Simulation summary

Measurements on Li2UO4 (Pnma) find a volume of 11.73 Å³/atom (diffraction). Calculations on Li₂UO₄ (Cmmm) with DFT (r2SCAN) yield a mean atomic volume of 12.8 Å³/atom.

Calculations on BaPbRu₂O₆ (P3m1) with DFT (r2SCAN) yield a mean atomic volume of 14.8 Å³/atom.

In the lab, S (Fddd) at ambient pressure shows a volume of 25.78 Å³/atom (diffraction). With HSE06+D3(BJ), we obtain for S (I4/mmm) (at 3 GPa) a mean atomic volume of 19.3 Å³/atom.

Calculations on TiVRh (P2/c) (at 5 GPa) with DFT (PBEsol) yield a mean atomic volume of 13.7 Å³/atom.

Measurements on HgF (I4/mmm) at ambient pressure find a volume of 18.25 Å³/atom (diffraction). With PET-OMat-S+D3(BJ) (machine-learned potential), we obtain for HgF (I4/mmm) (at 1.5 GPa) a mean atomic volume of 18.3 Å³/atom.

Calculations on K2TiWN4 (I-4) with PBEsol0+SOC yield a mean atomic volume of 16.9 Å³/atom.

With DFT (PBEsol), we obtain for MoWCoNi₂Si₄ (C2) (at 16 GPa) a mean atomic volume of 12.8 Å³/atom.

Calculations on MgCd5S3Te3 (P3m1) with DFT (PBEsol) yield a mean atomic volume of 29.1 Å³/atom.

As measured, Cl (Cmce) has a volume of 28.35 Å³/atom (100 K, diffraction). With PET-OMAD-S+D3(BJ) (machine-learned potential), we obtain for Cl (C2/m) a mean atomic volume of 24.8 Å³/atom.

Calculations on WMoCo₂ (P4/mmm) with DFT (PBEsol) yield a mean atomic volume of 12.6 Å³/atom.

Calculations on TaV₂Ni₆Hg₃ (Cmmm) with r²SCAN+rVV10 yield a mean atomic volume of 13.8 Å³/atom.

When unstrained Ba4Ta2O9 (P63/m) is measured, the volume is 17.83 Å³/atom (diffraction). Calculations on gamma-Ba₄Ta₂O₉ (P6₃/m) (+2.4% uniaxial strain along [1-100]) with SevenNet-l3i5 (machine-learned potential) yield a mean atomic volume of 18.5 Å³/atom.

With DFT (r2SCAN), we obtain for Co₂Ni₃Cu₂Al₇ (Amm2) a mean atomic volume of 11.9 Å³/atom.

In experiments on unstrained BaCu2Se2 (Pnma), the volume is 21.75 Å³/atom (diffraction). Calculations on BaCu₂Se₂ (Pnma) (+2.4% biaxial strain in the (001) plane) with DFT (PBEsol) yield a mean atomic volume of 21.6 Å³/atom.

Calculations on PbSn₂Se₃ (P-3m1) with HSEsol yield a mean atomic volume of 26.8 Å³/atom.

With hybrid DFT (HSE06), we obtain for SiSn (P-3m1) a mean atomic volume of 27.0 Å³/atom.

With DFT (PBEsol), we obtain for AgIn5 (Cmmm) a mean atomic volume of 23.6 Å³/atom.

With DFT (PBEsol), we obtain for Lu₂ScAlO₆ (C2/m) (-1.5% uniaxial strain along [010]) a mean atomic volume of 10.9 Å³/atom.

In experiments on BaZnO2 (P3121), the volume is 17.00 Å³/atom (diffraction). With DFT (PBEsol), we obtain for BaZnO₂ (P4/nmm) a mean atomic volume of 14.8 Å³/atom.

Calculations on V₃NbMn₄ (Pmmm) with MACE-MPA-0 (machine-learned potential) yield a mean atomic volume of 12.6 Å³/atom.

Calculations on Lu₆P₂SbAs₃ (Cm) with PET-OMat-S (machine-learned potential) yield a mean atomic volume of 23.3 Å³/atom.

With vdW-DF2, we obtain for Ta2MoS2Se4 (P3m1) a mean atomic volume of 23.9 Å³/atom.

With DFT (LDA), we obtain for Ti₂Cr (I4/mmm) (+1.5% biaxial strain in the (001) plane) a mean atomic volume of 14.2 Å³/atom.

Calculations on Ge₆Si₅C₃ (Cm) (at 8 GPa) with DFT (r2SCAN) yield a mean atomic volume of 15.6 Å³/atom.

With r²SCAN+D3(BJ), we obtain for TaMo₃S₅Te₃ (P3m1) a mean atomic volume of 20.8 Å³/atom.

Experimentally, unstrained PdTe2 (P-3m1) has a volume of 23.90 Å³/atom (113 K, diffraction). Calculations on PdTe2 (P-3m1) (-3% biaxial strain in the (10-10) plane) with DFT (r2SCAN) yield a mean atomic volume of 24.2 Å³/atom.

With PET-OMat-S (machine-learned potential), we obtain for CuBiS (P1) a mean atomic volume of 23.9 Å³/atom.

With SOGGA11, we obtain for Ta₂TiBi (Cmcm) a mean atomic volume of 20.4 Å³/atom.

With DFT (PBEsol), we obtain for Ti₂Tl₃ (Fdd2) a mean atomic volume of 20.7 Å³/atom.

With DFT (PBEsol), we obtain for CrNi₅Cu₂ (I4/mmm) a mean atomic volume of 10.7 Å³/atom.

Calculations on Mn₂Fe₄PdNi₅ (Pmm2) with PET-OMat-S (machine-learned potential) yield a mean atomic volume of 12.0 Å³/atom.

With DFT (PBEsol), we obtain for K₂TaNbO₆ (Imm2) a mean atomic volume of 12.7 Å³/atom.